Compound; Symmetry; System; Method; Remark; Volume [Å³ per atom]; experiment
ordered Zr0.25Ti1.75N; Cm; biaxially strained by +2% in the (001) plane; GFN1-xTB (tight binding); doubtful: this method may have relaxed the cell to another structure than the given one; 11.9; -
ordered Sn0.5Ge0.25Si0.25; P3m1; -; PET-MAD-S 1.6 (machine-learned potential); -; 28.2; -
W3NbS6Se2; P3m1; -; PBE+D3(BJ); -; 18.2; -
Ag3Cu3Sn2; Pm; -; SevenNet-0 (machine-learned potential); -; 17.0; -
ScAlSi2O7; C2; biaxially strained by -1.5% in the (100) plane; SevenNet-l3i5 (machine-learned potential); -; 10.5; -
LaYN2; P-6m2; under 5 GPa; revPBE; -; 19.0; -
Rb2Pb2H5Br; P4/mmm; -; PBE+D3; -; 24.0; -
PbSi2N4; Cc; -; MACE-MPA-0 (machine-learned potential); -; 12.1; -
Hf2ZrS3Se3; P3m1; biaxially strained by +1.5% in the (0001) plane; r2SCAN+D3(BJ); -; 24.3; -
ordered Ga0.75Al0.25N; Cm; biaxially strained by -1% in the (001) plane; GFN1-xTB (tight binding); -; 12.7; -
HfS2O6; Pa-3; -; GGA-PBE; -; 16.7; -
V6As5P; P-62m; -; GGA-PBEsol; -; 14.4; -
NaGa4; I4/mmm; biaxially strained by -2.4% in the (001) plane; MACE-MPA-0 (machine-learned potential); -; 20.3; unstrained NaGa4 (I4/mmm): volume = 20.17 Å³/atom (diffraction)
SbB2As3; P-6m2; +2% biaxial strain in the (0001) plane; LDA; -; 21.5; -
NbIr; P4/mmm; -; GGA-PBEsol; -; 15.5; volume = 15.68 Å³/atom (diffraction)
Zr2TiNiSi4; Pm; biaxially strained by -1% in the (010) plane; PET-OMAD-S (machine-learned potential); -; 15.4; -
CoIrSi4; R-3m; -; GGA-PBE; -; 14.2; -
Co3NiSi8; Cmmm; +1% uniaxial strain along [010]; MACE-MPA-0 (machine-learned potential); -; 13.1; -
TiAl; P-6m2; -; PET-OMat-S (machine-learned potential); -; 16.6; -
ordered Cd0.5Zn0.5Se; R3m; biaxially strained by +1.5% in the (0001) plane; GGA-PBEsol; -; 25.7; -
MoTiS4; P-3m1; -1.5% biaxial strain in the (0001) plane; PBE+D3(BJ); -; 17.3; -
ordered Ta0.5Nb0.5P; C2; biaxially strained by -0.5% in the (010) plane; GGA-PBE; -; 15.9; -
ordered Hf0.5Zr0.5O2; Pc; biaxially strained by -0.5% in the (010) plane; GGA-PBEsol; -; 11.5; -
Y4Sc2AlInN8; Pm; -; PET-OMat-S (machine-learned potential); -; 12.9; -